Y5Se2 (C2/c) by r2SCAN => cell volume per atom 28 Å3/atom
Mn2Ge3O8 (C2/m) by r2SCAN+U+rVV10 => enthalpy of formation -2.0 eV per atom
TaCo2B2 (C2/m) by r2SCAN => enthalpy of formation -0.3 eV per atom
La3Mg7In4 (C2/m, monoclinic) by r2SCAN+rVV10 => theoretical density 4.75 g cm⁻³, E_compound − E_competing phases 12 meV/atom, atomisation energy per atom 2.96 eV per atom, D(EF) 0.35 per eV per atom
VNi5Pt6 (Cmmm, orthorhombic) by r2SCAN => magnetic moment per atom 0.4 Bohr magnetons per atom
CuAu-I ordered InGaAs2 by r2SCAN with spin-orbit coupling => CBM k-linear spin-splitting strength (r2SCAN+SOC) 0.09 eV Å, Rashba contribution to the spin texture at the conduction band edge (r2SCAN) 0.00 %, fraction of the CBM spin texture along a single axis (r2SCAN) 50 %, overall single-axis fraction of the CBM spin texture (r2SCAN) 50 %, valence-band-edge valley splitting calculated with r²SCAN 0.000 meV
NaCl-type YC by r2SCAN => magnetic moment per atom 0.0 Bohr magnetons per atom
La8Hf15NbIr16 (P-4m2, tetragonal) by r2SCAN => compression modulus 139 GPa
CaCu4Al2 (I4/mmm, tetragonal) by r2SCAN => cell volume per atom 15 Å3/atom
Cs2GeTe3O12 (R-3m, rhombohedral) by r2SCAN => shear elastic modulus 93 GPa, modulus of elasticity in tension 228 GPa
Mg3NiO4 (Pm-3m), neutral O vacancy, O-rich by r2SCANh => defect formation enthalpy ΔHf 5.9 eV
Sr7Bi3O2 (I4/mmm), (101) surface by r2SCAN+rVV10 => surface energy γ 0.6 J/m2
MnCoB3 (Cmcm), (131) surface by r2SCAN (remark: on (131), next to Co) => r2SCAN activation energy for dissociation of adsorbed H2 0.16 eV, ETS for H2 dissociation in r2SCAN -0.23 eV
Li5Ga4 (P-3m1, trigonal) by r2SCAN => enthalpy of formation -0.4 eV per atom
SnTa2O6 (C2/c) by DD-r2SCANH with spin-orbit coupling => calculated band gap 3.5 eV
CuIn3Sb2Te2 (Cm, monoclinic) by r2SCAN+rVV10 => magnetic moment per atom 0.0 Bohr magnetons per atom
CaMgAl (Imma), (112) surface by r2SCAN => E_vac − EF 3.6 eV
(11-20) Co3Al4 surface (R-3m, rhombohedral) by r2SCAN => E_vac − EF 4.7 eV
Hg6Cd30O32(PO4) (Cm, monoclinic), treated as non-magnetic by r2SCAN => theoretical density 8.56 g cm⁻³, atomisation energy per atom 3.00 eV per atom, D(EF) 0.06 per eV per atom
Sr3N2 (Ia-3, cubic) by HSE06 => calculated smallest direct band-gap energy Eg,dir 1.21 eV, calculated energy gap including spin-orbit interaction 1.18 eV
(010) Sc2Nb3Si3 surface (Amm2, orthorhombic) by r2SCAN+rVV10 => surface energy γ 2.2 J/m2
BiRhSe (P2_13, cubic) by r2SCAN+rVV10 => shear elastic modulus 64 GPa, modulus of elasticity in tension 163 GPa
Zr2TaC2 (C2/m, monoclinic) by r2SCAN => magnetic moment per atom 0.0 Bohr magnetons per atom
Y2NS (R-3m, rhombohedral), neutral nitrogen vacancy (V_N) by r2SCAN => total magnetic moment change ΔM upon vacancy formation 0.00 Bohr magnetons
AcZn (Pm-3m) by r2SCAN => calculated band gap 0.0 eV
Bi2Sn2Te5 (P-3m1, trigonal) by r2SCAN+rVV10 => magnetic moment per atom 0.0 Bohr magnetons per atom
AgZn2BO4 (I-42m, tetragonal) by HSE06 => calculated smallest direct band-gap energy Eg,dir 3.15 eV, calculated energy gap including spin-orbit interaction 2.13 eV
wurtzite BeO (P63mc) by r2SCAN+rVV10 => cell volume per atom 7 Å3/atom; vs experiment: volume 6.90 Å³/atom (diffraction)
(11-1) Sr6Nb2O11 surface (P1, triclinic) by r2SCAN => surface energy γ 1.1 J/m2
Hg8Cd7PtO16 (C2/m), (120) surface by r2SCAN => surface energy γ 0.5 J/m2
orthorhombic perovskite LaInO3 by a search for surface states (r2SCAN) (remark: may differ on a face or cut of like energy) => calculated band gap narrowing due to unoccupied surface states 0.59 eV, calculated intrusion of filled surface bands into the bulk gap 0.17 eV, calculated total in-gap energy width of surface states 0.76 eV
AlTaCl8 (Cmcm, orthorhombic) by r2SCAN+rVV10 => theoretical density 3.05 g cm⁻³, E_compound − E_competing phases 23 meV/atom, atomisation energy per atom 3.97 eV per atom